Simulation summary

Q: What does PET-OMat-S (machine-learned potential) give for CoAl2SO8 (#65) (-1.6% biaxial strain parallel to (001))?
A: The volume is 8 Å³ per atom.

Q: What does MACE-MPA-0 (machine-learned potential) give for MoIr3Mn2 (C2/m) (remark: not the ground state)?
A: The volume is 14 Å³ per atom.

Q: What does r2SCAN give for Ca3Au2AgTl3 (#189)?
A: The volume is 25 Å³ per atom.

Q: What does PBEsol give for Cs2BaZn2Se4 (#12)?
A: The volume is 32 Å³ per atom.

Task: estimate the SevenNet-0 (machine-learned potential) result for TaSi3C4 (#38) (at 12 GPa).
Answer: volume 11 Å³ per atom

Task: estimate the PBEsol result for NpIr2Si2 (P4/nmm) (remark: not the ground state).
Answer: volume 16 Å³ per atom

Task: estimate the r2SCAN+D3(BJ) result for HfZr2S5Te (P1) (P1 order with 56% unlike pairs).
Answer: volume 24 Å³ per atom

Q: What does PBEsol give for Na3Tl3Ga2N6 (#174)?
A: The volume is 16 Å³ per atom.

Task: estimate the r2SCAN result for VFe2C (#33) (remark: doubtful).
Answer: volume 10 Å³ per atom

Task: estimate the MS-PBEl result for Si5Ge6C (#156).
Answer: volume 20 Å³ per atom

Q: What does PET-OMat-S (machine-learned potential) give for Fe3C (#182) (-1.5% biaxial strain parallel to (0001))?
A: The volume is 10 Å³ per atom.
Measurements on unstrained Fe3C (Pnma) find a volume of 9.68 Å³/atom (160 K, diffraction).

Task: estimate the MACE-MPA-0 (machine-learned potential) result for Lu8AsPS4 (Amm2).
Answer: volume 22 Å³ per atom